Simulation summary

r²SCAN+rVV10 predicts that CsK2CdI5 [I4/mcm, #140] has an atomic volume of 41.8 Å³/atom.
DFT (r2SCAN) gives ScCuGe [P-62m, #189] a calculated density of 6.23 g/cc, an energy above the convex hull of competing phases of -62 meV atom⁻¹, an E_coh of 4.64 eV atom⁻¹ and a density of states at the Fermi level of 0.15 per eV per atom.
HSE06+D3 gives Cu2BeI4 [I-4] a calculated smallest valence-to-conduction band separation at the same k-point of 3.88 eV, a calculated density of 5.58 g/cc and an energy above the convex hull of competing phases of -6 meV atom⁻¹.
hybrid DFT (HSE06) predicts that GeSbSe2I [C2/m, #12] has a calculated smallest valence-to-conduction band separation at the same k-point of 1.17 eV.
DFT-PBE gives Sm2CrO6 [C2/c, #15] a calculated density of 6.21 g/cc and an energy above the convex hull of competing phases of -27 meV atom⁻¹.
DFT (r2SCAN) predicts that YMgScSe4 [Imma, #74] has an optical dielectric constant calculated with r2SCAN of 6.08.
DFT (r2SCAN) predicts that Na2BaRuO5 [I4/mcm, #140] has a largest atomic magnetic moment of 0.71 Bohr magnetons, a magnetic polarization J of 0.17 T, an absolute spin polarisation at the Fermi level of 100 % and an energy advantage of parallel spin alignment over the best alternative arrangement of 4 meV per magnetic atom.
G0W0@r²SCAN gives RbNaCdSe2 [I-4m2, #119] (start: r²SCAN) a lowest direct Eg^QP (G0W0 from r2SCAN) of 2.61 eV and a G₀W₀/r²SCAN gap difference Eg(direct) − Eg(fundamental) of 0.00 eV.
DFT (r2SCAN) predicts that Sr2Ni2GeN [Immm, #71] (remark: the magnetic order is undecided) has a net spin moment of 0.18 Bohr magnetons per atom.
hybrid DFT (HSE06) predicts that anti-Ruddlesden-Popper Ba4Sb2O has a net spin moment of 0.00 Bohr magnetons per atom.
r²SCAN+rVV10 predicts that bromine mononitrate [P2_12_12_1, #19] has a formation enthalpy of -0.11 eV atom⁻¹.
DFT (r2SCAN) gives Y2NiAl4Ge2 [I4/mmm] an elastic shear modulus of 67 GPa and a Young's modulus E of 163 GPa.
When FeAsO4 (P21/c) is measured, the volume is 12.36 Å³/atom (diffraction). r²SCAN+rVV10 predicts that iron(III) arsenate [I4_1md, #109] has an atomic volume of 9.7 Å³/atom.
TASK predicts that zinc orthosilicate phase II has a calculated smallest vertical gap minus fundamental gap at the TASK level of 0.11 eV.
DFT (r2SCAN) predicts that Co3Se2 [C2, #5] (remark: the magnetic order is undecided) has a net spin moment of 0.43 Bohr magnetons per atom.
r²SCAN+rVV10 predicts that AgAuHgP2 [Cmcm] has an atomic volume of 21.0 Å³/atom.
hybrid DFT (HSE06) predicts that potassium dicyanamide [R3, #146] has a calculated smallest valence-to-conduction band separation at the same k-point of 3.60 eV.
r²SCAN+U predicts that CsFeF3 [Cmmm, #65] has a calculated density of 5.24 g/cc and an energy above the convex hull of competing phases of 19 meV atom⁻¹.
DFT (r2SCAN) predicts that Sr2YCu3O7 [Pmmm, #47] has a calculated density of 5.83 g/cc, an energy above the convex hull of competing phases of 19 meV atom⁻¹, an E_coh of 5.10 eV atom⁻¹ and a density of states at the Fermi level of 0.18 per eV per atom.
r²SCAN+rVV10 predicts that manganese trihydroxide [Cc, #9] has a calculated density of 3.29 g/cc, an energy above the convex hull of competing phases of 37 meV atom⁻¹, an E_coh of 4.14 eV atom⁻¹ and a density of states at the Fermi level of 0.03 per eV per atom.
DFT-PBE predicts that sulvanite-type copper tantalum sulfide [P-43m, #215] has a calculated density of 4.85 g/cc, an energy above the convex hull of competing phases of -82 meV atom⁻¹ and an E_coh of 4.49 eV atom⁻¹.
hybrid DFT (HSE06) gives CaBe2N2 [I4/mcm, #140] a calculated smallest valence-to-conduction band separation at the same k-point of 3.83 eV.
Experimentally, HgO (red, orthorhombic, Pnma) has a formation enthalpy of -90.71 kJ/mol (298.15 K). r²SCAN+rVV10 predicts that mercury monoxide [P6_3/mcm, #193] has a formation enthalpy of -0.27 eV atom⁻¹.
DFT-PBE gives CsPbLuF6 [P-1] a formation enthalpy of -3.17 eV atom⁻¹.